compound & space group & case & method & remark & result & measured \\
\hline
MgSc2ZrO6 & P21/c & - & MACE-MPA-0 (machine-learned potential) & - & G_Hill 77.38 GPa; Young's modulus E in the Hill approximation 198.5 GPa & - \\
cubic PbSe & No. 225 & at the lattice parameters of BaSe & PET-OMAD-S (machine-learned potential) & - & G_Hill 14.80 GPa; Young's modulus E in the Hill approximation 33.83 GPa; elastic constant C11 39.02 GPa; elastic constant C12 4.16 GPa; elastic constant C44 13.27 GPa; polycrystalline Poisson's ratio ν (Hill average) 0.143 & unstrained PbSe (clausthalite, Fm-3m): shear modulus 25.9 GPa; unstrained PbSe (rock salt, Fm-3m): Young's modulus 65.2 GPa (ultrasonic sound velocity), Poisson's ratio 0.29 (ultrasonic sound velocity) \\
rhombohedral GaScO3 & No. 146 & - & PET-MAD-S 1.6 (machine-learned potential) & - & G_Hill 83.09 GPa; Young's modulus E in the Hill approximation 214.4 GPa; elastic constant C11 348.8 GPa; elastic constant C12 138.9 GPa; elastic constant C13 84.83 GPa; elastic constant C33 251.1 GPa & - \\
ZrNbMn & Imma & - & SevenNet-0 (machine-learned potential) & doubtful: it relaxed to a cell whose proportions differ from the given one's by over 8% & G_Hill 26.52 GPa; Young's modulus E in the Hill approximation 75.48 GPa & - \\
monoclinic SnGe4SSe4 & No. 12 & - & PET-OMAD-S (machine-learned potential) & - & G_Hill 30.34 GPa; Young's modulus E in the Hill approximation 77.59 GPa; polycrystalline Poisson's ratio ν (Hill average) 0.279; vL (polycrystal) 4.151 km s⁻¹; transverse elastic wave velocity in the polycrystal 2.299 km s⁻¹; elastic Debye temperature θD 272.5 K & - \\
rhombohedral Sb2SSeTe & No. 160 & - & PET-MAD-S 1.6+D3(BJ) (machine-learned potential) & - & G_Hill 18.17 GPa; Young's modulus E in the Hill approximation 45.22 GPa; elastic constant C11 76.88 GPa; elastic constant C12 23.57 GPa; elastic constant C13 18.91 GPa; elastic constant C33 26.91 GPa & - \\
monoclinic PbSn9 & No. 5 & - & PET-OMat-S (machine-learned potential) & - & G_Hill 12.76 GPa; Young's modulus E in the Hill approximation 34.77 GPa & - \\
tetragonal Ga3PAs2 & No. 119 & - & PBE & - & G_Hill 43.89 GPa; Young's modulus E in the Hill approximation 107.7 GPa; elastic constant C11 131.2 GPa; elastic constant C12 20.45 GPa; elastic constant C13 44.85 GPa & - \\
tetragonal Cs2ClBr & No. 99 & - & PET-OMAD-S (machine-learned potential) & - & G_Hill 9.58 GPa; Young's modulus E in the Hill approximation 24.10 GPa; elastic constant C11 33.27 GPa; elastic constant C12 8.16 GPa; elastic constant C13 8.25 GPa; elastic constant C33 33.69 GPa & - \\
cubic diamond (C) & - & - & WC & - & G_Hill 511.3 GPa; Young's modulus E in the Hill approximation 1100 GPa; elastic constant C11 1028 GPa; elastic constant C12 134.4 GPa; elastic constant C44 559.5 GPa & shear modulus 535.7 GPa (diamond, 298 K, isotropic average), Young's modulus 1000 GPa (diamond, type IIa), C11 1076 GPa (diamond, 300 K), C12 125 GPa (diamond, 300 K), C44 576.8 GPa (diamond structure) \\
wurtzite CdTe & P63mc & - & SevenNet-l3i5 (machine-learned potential) & - & G_Hill 11.26 GPa; Young's modulus E in the Hill approximation 30.64 GPa; elastic constant C11 51.81 GPa; elastic constant C12 31.23 GPa; elastic constant C13 26.05 GPa; elastic constant C33 60.28 GPa & CdTe (F-43m): shear modulus 14.2 GPa; CdTe (zincblende, F-43m): Young's modulus 37 GPa \\
hexagonal WSiC2 & No. 186 & - & MACE-MPA-0 (machine-learned potential) & - & G_Hill 99.13 GPa; Young's modulus E in the Hill approximation 253.5 GPa; elastic constant C11 331.2 GPa; elastic constant C12 92.55 GPa; elastic constant C13 128.6 GPa; elastic constant C33 362.7 GPa & - \\
Si-III & - & - & r2SCAN & doubtful & G_Hill 68.96 GPa; Young's modulus E in the Hill approximation 165.9 GPa; polycrystalline Poisson's ratio ν (Hill average) 0.203; estimated Vickers hardness (empirical correlation) 10.41 GPa; vL (polycrystal) 8.525 km s⁻¹; transverse elastic wave velocity in the polycrystal 5.205 km s⁻¹ & Si (Fd-3m): Vickers hardness 12 GPa, longitudinal speed of sound 9050 m/s (average value), transverse speed of sound 5.4 km/s; Si (diamond cubic, Fd-3m): Poisson's ratio 0.28 (300 K, (100) orientation); Si (diamond, Fd-3m): shear modulus 67 GPa (298 K, in the (111) plane), Young's modulus 160 GPa \\
tetragonal FeCo2Cu & No. 123 & - & EAM (force field) & - & G_Hill 52.08 GPa; Young's modulus E in the Hill approximation 139.4 GPa; elastic constant C11 171.4 GPa; elastic constant C12 131.7 GPa; elastic constant C13 128.7 GPa; elastic constant C33 171.1 GPa & - \\
L10 PdPt & P4/mmm & - & EAM (force field) & - & G_Hill 63.98 GPa; Young's modulus E in the Hill approximation 177.8 GPa; elastic constant C11 366.3 GPa; elastic constant C12 198.7 GPa; elastic constant C13 241.1 GPa; elastic constant C33 323.4 GPa & - \\
AgInCl4 & C2/m & - & LDA & - & G_Hill 10.66 GPa; Young's modulus E in the Hill approximation 27.89 GPa; polycrystalline Poisson's ratio ν (Hill average) 0.308 & - \\